TaMnIrNi (#47) / HSE03 / electronic density of states near the Fermi level (within about 0.2 eV) 0.424 states/eV per atom / DOS spin polarization near EF -81.32 % / largest on-site spin moment 3.485 μB
Ta6V2Au (#71) / DFT-HSE06 / formation energy per atom 0.0 eV per atom
NbRuCo4 (#216) / DFT (LDA) / electronic density of states near the Fermi level (within about 0.2 eV) 1.685 states/eV per atom / DOS spin polarization near EF -35.67 % / largest on-site spin moment 0.675 μB
Cs4Pb4I3Cl9 (Pm), +2% biaxial strain in the (100) plane / M05-2X / calculated minimum direct band gap 5.963 eV
ScBiO4 (#65) / vdW-DF3-opt1 / atomic volume 13 Å^3/atom
Sc3Ti5N8 (#166) / AM05 / electronic density of states near the Fermi level (within about 0.4 eV) 0.354 states/eV per atom
WC-type MoC, +5.4% shear deformation between [0001] and [11-20] / DFT-PBEsol / electronic density of states near the Fermi level (within about 0.2 eV) 0.224 states/eV per atom / average band velocity magnitude at EF 5.566 10⁵ m/s / energy difference ΔE with respect to the unstrained lattice 25.58 meV per atom / shear stress τ 14.79 GPa
TiSi2-type TiGe2, biaxially strained by +1% in the (010) plane, cell otherwise fixed / DFT (LDA) / electronic density of states near the Fermi level (within about 0.2 eV) 0.381 states/eV per atom
BaIrO2 (Cmcm), -1% biaxial strain in the (010) plane / DFT-r2SCAN / calculated bandgap 0.0 eV
Ge6Si5C3 (#8) / BEEF-vdW (remark: doubtful: it includes the strain energy of another functional's geometry) / formation energy per atom 0.3 eV per atom
K2Ti4O9 (#12), ε_[010] = +2.4%, uniaxial / DFT-HSE06 / calculated minimum direct band gap 4.929 eV / hole eff. mass (directional harmonic avg.) 4.362 m_0 / energy difference ΔE with respect to the unstrained lattice 4.277 meV per atom / longitudinal stress in uniaxial tension (+) or compression (−) 4.251 GPa; vs experiment: unstrained K2Ti4O9 (C2/m): band gap = 3.54 eV (optical absorption edge)
Mo2IrAg2Pt3 (#25), ε_[001] = -1%, uniaxial / DFT-r2SCAN / lattice constant a 2.759 Å / b lattice parameter 4.573 Å / lattice parameter c 9.760 Å / ρ_calc 15.98 g cm⁻³ / mean nearest-neighbour distance 2.759 Å / minimum first-shell coordination distance d_min of Pt 2.759 Å
CsBe4As2P (C2/m) / SevenNet-0 (machine-learned potential) / C44 18.59 GPa / VRH Poisson's ratio 0.292 / polycrystalline longitudinal elastic wave velocity vl 4.145 km s⁻¹ / polycrystalline transverse sound velocity 2.247 km s⁻¹ / elastic-constant Debye temperature TD 283.8 K
Bi2Se (#164), +1.5% shear deformation between [11-20] and [1-100] / GFN1-xTB (tight binding) / energy difference ΔE with respect to the unstrained lattice 0.908 meV per atom / shear stress τ 0.677 GPa
FeIr6Cu (P4/mmm) / DFT-PBEsol / total magnetic moment per atom 0.3 μB/atom
CaFeOTe (#63) / MACE-MPA-0 (machine-learned potential) / elastic-constant Debye temperature TD 276.4 K
CuFeO2 (#194), parallel spins / LDA (VWN) / total magnetic moment per atom 0.3 μB/atom; vs experiment: CuFeO2 (delafossite, rhombohedral, R-3m): saturation moment per atom = 1.25 μB (powder, in a saturating field, 8 K, pulsed-field magnetization)
Co6PtGe4 (#156), under biaxial strain of -3% in the (0001) plane / PET-OMat-S (machine-learned potential) / atomic volume 13 Å^3/atom
Sn3Ge3Cl16 (#1), +4.5% uniaxial deformation along [100], cell otherwise fixed / DFT (LDA) / electron band mass 1.32 m_0
Ta6NbMo5 (#71) / r2SCAN+rVV10 / electronic density of states near the Fermi level (within about 0.4 eV) 0.842 states/eV per atom
MnNi7 (#123) / MACE-MPA-0 (machine-learned potential) / bulk elastic modulus 198 GPa
Hf2TlC (#194), ε_[0001] = +1.5%, uniaxial / HSE12s / calculated bandgap 0.0 eV
Ti4Rh4Bi3As (#215) / DFT-PBEsol / onset of the high-absorption region (α ≥ 10/μm) 1.541 eV / R(589 nm) 63.34 % / optical constant n at 589 nm 4.990 / 589 nm extinction coefficient 4.310 / 193 nm extinction coefficient 1.668
CuSnBi (#166) / r2SCAN+SOC (remark: doubtful) / electronic density of states near the Fermi level (within about 0.2 eV) 0.429 states/eV per atom
K4TaNb3N8 (#81) / LAK / hole eff. mass (directional harmonic avg.) 1.000 m_0 / median optical transition energy 5.590 eV
C4H12F4O2S2Pb2 (#2), at 4.5 GPa / r2SCAN+rVV10 / electron band mass 1.57 m_0
Zr2Ir3CuSi4 (#115), under biaxial strain of +2% in the (001) plane / DFT-r2SCAN / atomic volume 16 Å^3/atom
Zn2In2S2Se3 (P-3m1) / rev-vdW-DF2 (remark: doubtful: the gap is so narrow that the bands may be inverted) / hole eff. mass (directional harmonic avg.) 0.848 m_0
Rh3Co13 (#35), biaxially strained by +2% in the (010) plane, cell otherwise fixed / DFT-PBEsol / total magnetic moment per atom 1.4 μB/atom
GaAs5 (Cc), at 4 GPa / LDA+SOC / calculated bandgap 0.0 eV
ScPt2Zn2 (#123) / DFT-PBEsol / electronic density of states near the Fermi level (within about 0.2 eV) 0.542 states/eV per atom
Sr2Ni2As2N (#12), ε_[001] = +1%, uniaxial / DFT-HSE06 / electronic density of states near the Fermi level (within about 0.2 eV) 0.421 states/eV per atom